{"compound": "monoclinic Sn₃Ti₂Se₁₀", "space_group": "C2/m", "method": "r2SCAN+D3(BJ)", "mean distance from Ti to its 6 nearest neighbours [Å]": 2.589}
{"compound": "monoclinic AlGaSe₃", "space_group": "Cm", "method": "DFT-PBEsol", "lowest optical phonon at the zone centre (negative if imaginary) [cm⁻¹]": 47.78}
{"compound": "rhombohedral TiZrHfS₆", "space_group": "R3", "system": "2D sheet, 1L nanosheet", "method": "PBE+D3(BJ)", "hole mass (harmonic mean over directions) [m_e]": 0.218}
{"compound": "B2NP", "space_group": "R3m", "system": "(11-20) surface, 7.3 Å film", "method": "LAK", "electron affinity [eV]": 4.5}
{"compound": "trigonal Sn₆AuCuZr₁₀", "space_group": "P3̄1m", "method": "r2SCAN+rVV10+SOC", "volume [Å³/atom]": 21}
{"compound": "monoclinic ZnMg₅S₂Se₃Te", "space_group": "Pm", "method": "DFT (LDA)", "hole mass (harmonic mean over directions) [m_e]": 0.463}
{"compound": "Ba2ZrTiO6", "space_group": "Fm-3m", "system": "neutral O vacancy, 30-atom cell", "expt.": "undoped Ba2ZrTiO6 (alloy, Pm-3m): band gap 3.3 eV (diffuse reflectance)", "method": "SCAN", "remark": "doubtful: the moment doesn't fit the electron count, so bands are partly filled on this k-mesh", "computed widest gap near the Fermi level [eV]": 1.637, "computed gap between filled and empty levels [eV]": 0.000}
{"compound": "InGa3Al2P6", "space_group": "P1", "system": "neutral P interstitial, 24-atom cell", "method": "DFT-PBEsol", "computed gap between filled and empty levels [eV]": 0.000}
{"compound": "CaHfAs2", "space_group": "R-3m", "system": "under -0.5% of biaxial strain in the (0001) plane ({111} on the underlying cubic axes)", "method": "TPSS", "density of states within about 0.4 eV of the Fermi level [states/eV per atom]": 0.167}
{"compound": "tetragonal TiHf₂C₃", "space_group": "I4/mmm", "system": "(110) surface, t_film = 6.8 Å", "method": "DFT-PBEsol", "work function [eV]": 4.1}
{"compound": "GaAl4Sb5", "space_group": "Imm2", "method": "DFT-PBEsol", "volume [Å³/atom]": 29}
{"compound": "triclinic Al₄ZnMnTe₈", "space_group": "P1", "system": "neutral lithium interstitial (Liᵢ), 28 atoms per supercell", "method": "DFT-PBE", "net spin moment of the cell [μB]": 9, "largest spin moment on one atom [μB]": 3.802}